DFT results

[PBE force theorem, Monte Carlo] L12 Fe₃Al, transition: Curie: magnetic ordering temperature T_C (force theorem) = 1314 K; vs expt.: Fe3Al (D03, Fm-3m): Curie temperature 500 °C (approximate, annealed 48 h at 475 C)
[DFT-r2SCAN] CaAl2O4 (space group Cmcm): theoretical density = 3.95 g cm⁻³, E_compound − E_competing phases = 90 meV per atom, cohesive energy per atom = 6.18 eV/atom; vs expt.: CaAl2O4 (monoclinic, P21/c): density 2.95 g/cm³
[HSEsol] Li₂CdSiS₄ (space group Pna2₁, No. 33): V/N = 20.3 Å³ per atom
[DFT-r2SCAN] scheelite YPO₄: bulk elastic modulus = 171 GPa; vs expt.: YPO4 (zircon, I41/amd): bulk modulus 132 GPa (ultrasound)
[DFT-PBE] TiSi₂C₃ (space group R3m, No. 160): ΔE_f = -0.09 eV/atom
[r2SCAN+rVV10] Rb₃Na₃MgS₄ (space group P6₃mc, No. 186): theoretical density = 2.69 g cm⁻³, E_compound − E_competing phases = 53 meV per atom, cohesive energy per atom = 3.16 eV/atom
[r2SCAN+rVV10] WF₃ (space group P6₃/mcm, No. 193), spin-restricted: ΔE_f = -1.72 eV/atom
[DFT-r2SCAN] Gd₃ZrAs₄ (space group Pm3̄m, No. 221): theoretical density = 7.48 g cm⁻³, E_compound − E_competing phases = 46 meV per atom, cohesive energy per atom = 5.25 eV/atom, density of states at the Fermi level = 0.23 per eV per atom